Calculations on 2H-AgCoO2 in P63/mmc with PET-OMAD-S (machine-learned potential) yield a shear modulus (Hill average) of 63.40 GPa, a Young's modulus (Hill average) of 169.8 GPa, an elastic constant C11 of 304.1 GPa, an elastic constant C12 of 105.8 GPa, an elastic constant C13 of 99.76 GPa and an elastic constant C33 of 373.0 GPa.

Calculations on alpha-GeTe in R3m (at 0.5 GPa) with PBEsol yield a shear modulus (Hill average) of 35.05 GPa, a Young's modulus (Hill average) of 84.21 GPa, an elastic constant C11 of 110.1 GPa, an elastic constant C12 of 20.13 GPa and an elastic constant C13 of 28.29 GPa. In the lab, GeTe (R3m) at ambient pressure shows a shear modulus of 23.4 GPa (ultrasonic pulse-echo time of flight) and a Young's modulus of 50.9 GPa (resonant ultrasound spectroscopy at room temperature).

With PET-OMAD-S (machine-learned potential), we obtain for ordered Mg2Sn0.75Si0.25 in Pm-3m a shear modulus (Hill average) of 26.36 GPa, a Young's modulus (Hill average) of 65.06 GPa, a highest zone-centre vibration of the computed cell of 280.9 cm⁻¹, an energy of mixing from Mg2Si and Mg2Sn in the Fm-3m structure of 11.22 meV/atom, a Poisson's ratio (Hill average) of 0.234 and a longitudinal speed of sound in a polycrystal of 4.807 km/s.

With PET-MAD-S 1.6 (machine-learned potential), we obtain for ordered Ta0.5Nb0.5C in P-6m2 a shear modulus (Hill average) of 108.4 GPa, a Young's modulus (Hill average) of 283.5 GPa, an elastic constant C11 of 363.0 GPa, an elastic constant C12 of 258.6 GPa, an elastic constant C13 of 68.54 GPa and an elastic constant C33 of 700.3 GPa.

Calculations on Ba2MoWO8 in I-4 with PET-OMAD-S (machine-learned potential) yield a shear modulus (Hill average) of 24.59 GPa, a Young's modulus (Hill average) of 64.89 GPa, a highest zone-centre vibration of the computed cell of 909.6 cm⁻¹, an energy of mixing from BaMoO4 and BaWO4 in the I41/a structure of 0.100 meV/atom, a Poisson's ratio (Hill average) of 0.320 and a longitudinal speed of sound in a polycrystal of 4.025 km/s.

Calculations on TiPtAl2 in P3m1 with PBEsol yield a shear modulus (Hill average) of 53.13 GPa, a Young's modulus (Hill average) of 140.7 GPa, an elastic constant C11 of 195.7 GPa, an elastic constant C12 of 102.3 GPa, an elastic constant C13 of 87.13 GPa and an elastic constant C33 of 263.1 GPa.

With PET-OMAD-S (machine-learned potential), we obtain for antifluorite magnesium stannide in Fm-3m a shear modulus (Hill average) of 21.65 GPa, a Young's modulus (Hill average) of 55.63 GPa, an elastic constant C11 of 66.41 GPa, an elastic constant C12 of 31.42 GPa, an elastic constant C44 of 24.96 GPa and a Poisson's ratio (Hill average) of 0.285. Experiment gives Mg2Sn (Fm-3m) a shear modulus of 34.2 GPa (single crystal, isotropic average of measured single-crystal elastic constants), a C11 of 82.4 GPa, a C12 of 20.8 GPa (sound velocities) and a C44 of 36.6 GPa (sound velocities).

Calculations on indium phosphide (InP) (-1% (110) biaxial strain) with PBEsol yield a shear modulus (Hill average) of 31.94 GPa, a Young's modulus (Hill average) of 83.24 GPa, an energy relative to the unstrained cell of 2.045 meV/atom, a mean in-plane stress, positive in tension of -1.292 GPa and a Poisson's ratio (Hill average) of 0.303. In the lab, unstrained InP (F-43m) shows a shear modulus of 33 GPa, a Young's modulus of 86 GPa and a Poisson's ratio of 0.36.

With PET-OMAD-S (machine-learned potential), we obtain for cobalt monoboride (CoB) in Pnma a shear modulus (Hill average) of 162.9 GPa, a Young's modulus (Hill average) of 417.6 GPa, a Poisson's ratio (Hill average) of 0.281, a longitudinal speed of sound in a polycrystal of 8.336 km/s, a transverse speed of sound in a polycrystal of 4.597 km/s and an elastic Debye temperature of 778.8 K. In the lab, it shows a Debye temperature of 696 K (calorimetric, low-temperature specific heat).

Calculations on graphite (carbon) in P63/mmc (pressure: 4 GPa) with rev-vdW-DF2 yield a shear modulus (Hill average) of 134.9 GPa, a Young's modulus (Hill average) of 328.6 GPa, an elastic constant C11 of 1163 GPa, an elastic constant C12 of 209.7 GPa, an elastic constant C13 of -2.80 GPa and an elastic constant C33 of 85.19 GPa. In the lab, C (graphite (hexagonal), P63/mmc) at ambient pressure shows a C12 of 180 GPa (single crystal). In the lab, C (graphite, P63/mmc) at ambient pressure shows a shear modulus of 9.7 GPa (polycrystal, 298 K, isotropic graphite, extrapolated to zero porosity), a Young's modulus of 1000 GPa (single crystal, whisker, tensile modulus along whisker axis), a C11 of 1060 GPa (298 K, highly ordered pyrolytic graphite, in air), a C13 of 15 GPa (velocity of sound) and a C33 of 36.5 GPa (velocity of sound).

Calculations on ordered CuI0.75Cl0.25 in P-43m with PET-OMAD-S (machine-learned potential) yield a shear modulus (Hill average) of 16.18 GPa, a Young's modulus (Hill average) of 43.81 GPa, a highest zone-centre vibration of the computed cell of 197.1 cm⁻¹, an energy of mixing from CuI and CuCl in the F-43m structure of 20.93 meV/atom, a Poisson's ratio (Hill average) of 0.354 and a longitudinal speed of sound in a polycrystal of 3.539 km/s.

With PET-OMat-S (machine-learned potential), we obtain for ZrTaCN in P3m1 a shear modulus (Hill average) of 137.5 GPa, a Young's modulus (Hill average) of 350.2 GPa, an elastic constant C11 of 485.9 GPa, an elastic constant C12 of 154.1 GPa, an elastic constant C13 of 131.5 GPa and an elastic constant C33 of 508.1 GPa.

With PBEsol, we obtain for ordered Zn0.25Cd0.75S in P-43m a shear modulus (Hill average) of 20.59 GPa, a Young's modulus (Hill average) of 55.91 GPa, a highest zone-centre vibration of the computed cell of 297.8 cm⁻¹, an energy of mixing from ZnS and CdS in the F-43m structure of 9.934 meV/atom, a Poisson's ratio (Hill average) of 0.357 and a longitudinal speed of sound in a polycrystal of 4.428 km/s.

With PET-OMAD-S (machine-learned potential), we obtain for YAgSb2 in P4/nmm a shear modulus (Hill average) of 34.88 GPa, a Young's modulus (Hill average) of 89.89 GPa, an elastic constant C11 of 120.5 GPa, an elastic constant C12 of 57.52 GPa, an elastic constant C13 of 53.84 GPa and an elastic constant C33 of 80.75 GPa.

With PET-OMAD-S (machine-learned potential), we obtain for CaRh2P2 in I4/mmm a shear modulus (Hill average) of 76.16 GPa, a Young's modulus (Hill average) of 193.4 GPa, an elastic constant C11 of 225.4 GPa, an elastic constant C12 of 94.48 GPa, an elastic constant C13 of 96.25 GPa and an elastic constant C33 of 237.5 GPa.

With PBEsol, we obtain for sodium chloride (NaCl) (pressure: 6 GPa) a shear modulus (Hill average) of 22.15 GPa, a Young's modulus (Hill average) of 58.21 GPa, an elastic constant C11 of 117.4 GPa, an elastic constant C12 of 19.63 GPa and an elastic constant C44 of 12.20 GPa. In the lab, NaCl (Fm-3m) at ambient pressure shows a shear modulus of 14.6 GPa, a C11 of 48.7 GPa (single crystal, 300 K) and a C12 of 12.6 GPa (single crystal). In the lab, NaCl (NaCl type, Fm-3m) at ambient pressure shows a C44 of 12.78 GPa (single crystal, 300 K). In the lab, NaCl (rock salt, Fm-3m) at ambient pressure shows a Young's modulus of 40 GPa.

Calculations on Ni3Y2S2 in R-3m with PBEsol yield a shear modulus (Hill average) of 42.72 GPa, a Young's modulus (Hill average) of 111.1 GPa, an elastic constant C11 of 147.2 GPa, an elastic constant C12 of 65.15 GPa, an elastic constant C13 of 67.27 GPa and an elastic constant C33 of 138.7 GPa.

With PET-OMat-S (machine-learned potential), we obtain for rocksalt yttrium arsenide a shear modulus (Hill average) of 48.53 GPa, a Young's modulus (Hill average) of 119.4 GPa, an elastic constant C11 of 173.6 GPa, an elastic constant C12 of 23.72 GPa, an elastic constant C44 of 36.02 GPa and a Poisson's ratio (Hill average) of 0.230.

Calculations on ordered Zn0.5Cd0.5Te in P-4m2 with PBEsol yield a shear modulus (Hill average) of 17.97 GPa, a Young's modulus (Hill average) of 47.67 GPa, a highest zone-centre vibration of the computed cell of 169.5 cm⁻¹, an energy of mixing from CdTe and ZnTe in the F-43m structure of 10.83 meV/atom, a Poisson's ratio (Hill average) of 0.327 and a longitudinal speed of sound in a polycrystal of 3.466 km/s.

With PET-MAD-S 1.6 (machine-learned potential), we obtain for LaScInN3 in I4mm a shear modulus (Hill average) of 68.60 GPa, a Young's modulus (Hill average) of 176.1 GPa, an elastic constant C11 of 274.0 GPa, an elastic constant C12 of 45.87 GPa, an elastic constant C13 of 98.56 GPa and an elastic constant C33 of 188.5 GPa.

Calculations on LaPb3 in Pm-3m with PBEsol yield a shear modulus (Hill average) of 25.00 GPa, a Young's modulus (Hill average) of 65.20 GPa, an elastic constant C11 of 78.07 GPa, an elastic constant C12 of 44.15 GPa, an elastic constant C44 of 32.43 GPa and a Poisson's ratio (Hill average) of 0.304.

Calculations on TiTaMo2 in P4mm with EAM (force field) yield a shear modulus (Hill average) of 85.17 GPa, a Young's modulus (Hill average) of 223.6 GPa, an elastic constant C11 of 292.9 GPa, an elastic constant C12 of 155.4 GPa, an elastic constant C13 of 154.3 GPa and an elastic constant C33 of 276.5 GPa.

With PBEsol, we obtain for Li4ClF3 in Pm-3m a shear modulus (Hill average) of 37.27 GPa, a Young's modulus (Hill average) of 91.23 GPa, a highest zone-centre vibration of the computed cell of 634.4 cm⁻¹, a Poisson's ratio (Hill average) of 0.224, a longitudinal speed of sound in a polycrystal of 6.641 km/s and a transverse speed of sound in a polycrystal of 3.961 km/s.

Calculations on hawleyite (cadmium sulfide) with LDA yield a shear modulus (Hill average) of 18.20 GPa, a Young's modulus (Hill average) of 50.11 GPa, an elastic constant C11 of 80.78 GPa, an elastic constant C12 of 61.01 GPa, an elastic constant C44 of 27.37 GPa and a highest zone-centre vibration of the computed cell of 295.5 cm⁻¹. Experiment gives CdS (hexagonal, P63mc) a shear modulus of 15 GPa (293 K, polycrystal average from single-crystal data) and a Young's modulus of 42 GPa (293 K, polycrystal average from single-crystal data).

With PET-OMAD-S (machine-learned potential), we obtain for ordered K2Se0.75S0.25 in Pm-3m a shear modulus (Hill average) of 8.51 GPa, a Young's modulus (Hill average) of 22.00 GPa, a highest zone-centre vibration of the computed cell of 154.3 cm⁻¹, an energy of mixing from K2S and K2Se in the Fm-3m structure of 1.751 meV/atom, a Poisson's ratio (Hill average) of 0.293 and a longitudinal speed of sound in a polycrystal of 3.591 km/s.

With BLYP, we obtain for delafossite copper indium oxide in R-3m a shear modulus (Hill average) of 33.80 GPa, a Young's modulus (Hill average) of 91.64 GPa, an elastic constant C11 of 149.7 GPa, an elastic constant C12 of 62.19 GPa, an elastic constant C13 of 76.20 GPa and an elastic constant C33 of 259.3 GPa.

With MACE-MPA-0+D3(BJ) (machine-learned potential), we obtain for B1 calcium sulfide a shear modulus (Hill average) of 41.12 GPa, a Young's modulus (Hill average) of 100.5 GPa, an elastic constant C11 of 139.4 GPa, an elastic constant C12 of 20.53 GPa, an elastic constant C44 of 32.01 GPa and a Poisson's ratio (Hill average) of 0.222.

With PET-OMAD-S (machine-learned potential), we obtain for hcp Re in P63/mmc a shear modulus (Hill average) of 131.1 GPa, a Young's modulus (Hill average) of 347.5 GPa, an elastic constant C11 of 509.0 GPa, an elastic constant C12 of 254.5 GPa, an elastic constant C13 of 237.7 GPa and an elastic constant C33 of 502.4 GPa. In the lab, Re (P63/mmc) shows a shear modulus of 178.6 GPa, a Young's modulus of 460 GPa (hcp, 293 K), a C11 of 612.6 GPa (single crystal, 298 K, adiabatic), a C12 of 277 GPa (hexagonal, single crystal, 293 K, ultrasonic), a C13 of 195.9 GPa (hexagonal, single crystal, 293 K, ultrasonic) and a C33 of 683 GPa (hexagonal, single crystal, 298 K).

With PBEsol, we obtain for indium nitride (InN) (pressure: 15 GPa) a shear modulus (Hill average) of 45.55 GPa, a Young's modulus (Hill average) of 127.1 GPa, an elastic constant C11 of 269.1 GPa, an elastic constant C12 of 180.9 GPa, an elastic constant C13 of 160.2 GPa and an elastic constant C33 of 270.1 GPa. Experiment gives InN (P63mc) a C11 of 225 GPa (film, grazing-incidence inelastic x-ray scattering), a C13 of 108 GPa (film, grazing-incidence inelastic x-ray scattering) and a C33 of 265 GPa (film, grazing-incidence inelastic x-ray scattering). Experiment gives InN (wurtzite, P63mc) at ambient pressure a C12 of 104 GPa (300 K).

Calculations on SrP in P-62m with PET-OMAD-S (machine-learned potential) yield a shear modulus (Hill average) of 27.43 GPa, a Young's modulus (Hill average) of 68.62 GPa, an elastic constant C11 of 75.71 GPa, an elastic constant C12 of 32.86 GPa, an elastic constant C13 of 27.39 GPa and an elastic constant C33 of 86.83 GPa.

Calculations on rock-salt KBr in Fm-3m with PBE yield a shear modulus (Hill average) of 7.50 GPa, a Young's modulus (Hill average) of 18.98 GPa, an elastic constant C11 of 30.34 GPa, an elastic constant C12 of 5.05 GPa and an elastic constant C44 of 5.21 GPa. In the lab, KBr (Fm-3m) shows a shear modulus of 8 GPa (polycrystal, 97% dense), a Young's modulus of 26.9 GPa (cubic, single crystal), a C11 of 34.19 GPa (B1, single crystal, 298 K, adiabatic), a C12 of 5.8 GPa (NaCl type, single crystal, 298 K, adiabatic) and a C44 of 5.08 GPa (single crystal, 298 K).

With PBEsol, we obtain for rutile SnO2 in P42/mnm a shear modulus (Hill average) of 86.83 GPa, a Young's modulus (Hill average) of 226.1 GPa, an elastic constant C11 of 226.8 GPa, an elastic constant C12 of 162.2 GPa and an elastic constant C13 of 142.4 GPa. In the lab, SnO2 (P42/mnm) shows a shear modulus of 98 GPa (polycrystal, ultrasonic), a Young's modulus of 263 GPa (298 K), a C11 of 262 GPa (single crystal, ultrasonic pulse superposition), a C12 of 177.2 GPa (single crystal) and a C13 of 155.5 GPa (cassiterite (rutile structure), 298 K).